{"compound": "CaAl₂C₂", "space_group": "P3̄m1", "method": "r2SCAN+D3(BJ)", "formation energy [eV/atom]": -0.40}
{"compound": "ordered Ge₀.₅Si₁.₅C₃", "space_group": "Cm", "method": "DFT-r2SCAN", "density of states within about 0.2 eV of the Fermi level [states/eV per atom]": 0.142}
{"compound": "CsBaAs", "space_group": "P4/nmm", "method": "DFT-PBEsol", "volume [Å³/atom]": 44.2}
{"compound": "Gd3YIr6Ga2", "space_group": "R3m", "method": "SevenNet-l3i5 (machine-learned potential)", "formation energy [eV/atom]": -0.83}
{"compound": "Sc₂S₃", "space_group": "R3̄c", "system": "-0.8% biaxial strain parallel to (112̄0)", "method": "AM05", "theoretical smallest direct gap [eV]": 1.628, "expt.": "unstrained Sc2S3 (Fddd): band gap = 2.8 eV"}
{"compound": "RuSn₂", "space_group": "I4/mcm", "system": "-1.6% biaxial strain parallel to (100)", "method": "revTPSS", "theoretical band gap [eV]": 0.00}
{"compound": "CaIrSn", "space_group": "P4/nmm", "system": "-1.5% biaxial strain parallel to (001)", "method": "DFT-PBEsol", "volume [Å³/atom]": 22.1}
{"compound": "RuPdO₄", "space_group": "Cmmm", "method": "r2SCAN+SOC", "density of states within about 0.4 eV of the Fermi level [states/eV per atom]": 0.561}
{"compound": "A15 V3Pt", "space_group": "Pm-3n", "method": "DFT-r2SCAN", "volume [Å³/atom]": 13.7, "expt.": "volume = 13.95 Å³/atom (diffraction)"}
{"compound": "TiRhPdAg", "space_group": "Pmmm", "method": "DFT-HSE06", "formation energy [eV/atom]": -0.50}
{"compound": "tetragonal PbTiO3", "space_group": "P4mm", "system": "+1% biaxial strain in the (110) plane", "method": "evGW0@r2SCAN", "theoretical smallest direct gap [eV]": 4.356}
{"compound": "Ba₂P", "space_group": "I4/mmm", "method": "DFT-HSE06", "volume [Å³/atom]": 35.9}